{"compound": "ordered BaZr0.5Ti0.5O3", "space_group": "Fm-3m", "system": "under 7.5 GPa pressure", "method": "DFT-HSE06", "computed minimum direct band gap [eV]": 3.940}
{"compound": "MnPS3", "space_group": "C2/m", "method": "HSE03", "computed minimum direct band gap [eV]": 2.551, "largest local spin magnetic moment μ_spin [μB]": 4.451, "observed": "band gap 3.0 eV, ordered moment 4.43 μB (for Mn, by neutron diffraction)"}
{"compound": "MgSnNb2O8", "space_group": "Amm2", "method": "DFT-PBE", "computed minimum direct band gap [eV]": 2.144}
{"compound": "ordered Hf0.5Zr0.5GeO4", "space_group": "P-4m2", "method": "DFT-PBE", "computed minimum direct band gap [eV]": 0.966}
{"compound": "macedonite (PbTiO3)", "system": "(001)-plane biaxial strain: +3%, cell clamped out of plane", "method": "r2SCANh", "computed minimum direct band gap [eV]": 3.278}
{"compound": "InGa3O6", "space_group": "R3", "system": "+2% biaxial strain in the (0001) plane", "method": "GW (G0W0@PBE)", "computed minimum direct band gap [eV]": 3.453, "observed": "In0.5Ga1.5O3 (alloy, monoclinic beta-Ga2O3 type (dominant), C2/m): band gap 4.55 eV (film)"}
{"compound": "Ag3PS3", "space_group": "R3c", "system": "on the lattice of Ag3AsS3", "method": "DFT-PBE", "computed minimum direct band gap [eV]": 1.899}
{"compound": "AlB3As4", "space_group": "Imm2", "method": "PBE+D3(BJ)", "computed minimum direct band gap [eV]": 0.713}
{"compound": "rutile (TiO2)", "system": "biaxially strained by -1.2% in the (110) plane", "method": "HSEsol", "computed minimum direct band gap [eV]": 3.262, "observed": "unstrained TiO2 (rutile, P42/mnm): smallest direct gap 3.2 eV"}
{"compound": "alpha-quartz GeO2", "space_group": "P3_121", "method": "DFT-HSE06", "computed minimum direct band gap [eV]": 5.393, "observed": "band gap 6.6 eV (hexagonal, quartz type)"}
{"compound": "BaLa2HfO6", "space_group": "R32", "system": "at 6 GPa", "method": "rSCAN", "computed minimum direct band gap [eV]": 2.719}
{"compound": "ordered Sn0.2Si0.3Ge0.5", "space_group": "I-4m2", "method": "DFT-PBEsol", "remark": "doubtful: the gap is so narrow that the bands may be crossed or inverted", "computed minimum direct band gap [eV]": 0.049}